formula  space group  case  functional  result  measured
Ag3As2K2Rb  R-3m  -  r²SCAN+rVV10  calculated Eg^dir 1.27 eV  -
TaCo3  P63/mmc  -  r²SCAN  largest site-resolved magnetic moment 0.89 Bohr magnetons; spontaneous magnetization 0.46 T; magnitude of the spin polarization at the Fermi level 92 %; energy by which FM order is favored over the best competing order 38 meV per magnetic atom  -
cobalt phosphosulphide  Pca2_1  -  r²SCAN+rVV10  magnetization M 0.00 μB per atom  -
Mn3S4  I4_1/amd  -  r²SCAN  largest site-resolved magnetic moment 4.07 Bohr magnetons; spontaneous magnetization 0.00 T  -
Ge4OsP4  P1  -  r²SCAN  formation energy per atom -0.21 eV atom⁻¹  -
As3Fe2Mn  Cmc2_1  -  r²SCAN  magnetization M 0.00 μB per atom  -
Cs2TaVBr6  P-3m1  -  r²SCAN+U  D_calc 5.03 g/cm³; signed distance to the hull of all other phases (positive above) 163 meV per atom  -
BaLu3N5Zr  P2_1/m  -  r²SCAN  calculated bandgap energy 0.00 eV  -
CoMo(OH)6  P1  -  r²SCAN+U+rVV10  atomic volume 7.2 Å³/atom  -
CuK2LiSe2  P-4m2  -  r²SCAN  magnetization M 0.00 μB per atom  -
Ce2In8Rh  P4/mmm  -  r²SCAN  largest site-resolved magnetic moment 0.96 Bohr magnetons; spontaneous magnetization 0.00 T; magnitude of the spin polarization at the Fermi level 0.0 %; energy by which FM order is favored over the best competing order -8 meV per magnetic atom  ordered moment 0.55 μB (for Ce, by neutron scattering)
O8V2W  C2  -  r²SCANh  atomic volume 12.4 Å³/atom  -
CuNb3Re2Ti2  R-3m  -  r²SCAN  atomic volume 15.8 Å³/atom  -
B4HfTa  P6/mmm  -  r²SCAN  shear modulus G 235 GPa; elastic modulus 553 GPa  -
Ti5Ga3  I4/mcm  compare: elements  GGA-PBEsol  V0 (PBEsol) 15.74 Å³/atom; PBEsol formation energy -0.459 eV atom⁻¹; maximum local magnetic moment (PBEsol) 0.34 Bohr magnetons  Ti5Ga3 (P63/mcm): volume 16.55 Å³/atom (diffraction)
Mo2Rb5S10Sc3  C2/m  -  r²SCAN  atomic volume 23.7 Å³/atom  -
Cu2MgO3  Pmmn  -  r²SCAN  D_calc 5.54 g/cm³; signed distance to the hull of all other phases (positive above) 26 meV per atom; cohesion energy 4.47 eV atom⁻¹  -
Ba2MnO6Tc  P6_3mc  -  r²SCAN  atomic volume 13.3 Å³/atom  -
LaO6OsSr2  P2_1/c  -  r²SCAN  weak magnetisation μ0M 11.1 mT  -
orthorhombic magnesium silicon nitride  Pna2_1  -  GGA-PBE  incompressibility 171 GPa  bulk modulus 184 GPa (powder)
ClGa4La2Y  I4/mcm  -  GGA-PBE  magnetization M 0.00 μB per atom  -
LiMoO2  Fd-3m  -  r²SCAN+U  D_calc 5.48 g/cm³; signed distance to the hull of all other phases (positive above) 6 meV per atom  -
LiTlY2  Fm-3m  -  r²SCAN  incompressibility 52 GPa  -
H4MnSc  P4/mmm  -  r²SCAN  formation energy per atom -0.38 eV atom⁻¹  -
AgF6FeLi  C2  -  r²SCAN+U  atomic volume 12.9 Å³/atom  -
PRuSr  P2_13  -  GGA-PBE  formation energy per atom -0.67 eV atom⁻¹  -
Cl4MnRb  Pm  -  GGA-PBE  atomic volume 29.0 Å³/atom  -
AsO6RuV  P4_2nm  -  r²SCAN  D_calc 6.04 g/cm³; cohesion energy 5.13 eV atom⁻¹; density of states at the Fermi energy 0.053 per eV per atom  -
AlCa2Ge2Li  P3m1  -  r²SCAN  magnetization M 0.00 μB per atom  -
potassium tetrachlorochromate(II)  I4/mmm  -  HSE  calculated bandgap energy 0.65 eV  -
As2STe2  C2  -  rev-vdW-DF2  formation energy per atom 0.01 eV atom⁻¹  -
Ga2Na  Imma  -  r²SCAN  incompressibility 41 GPa  -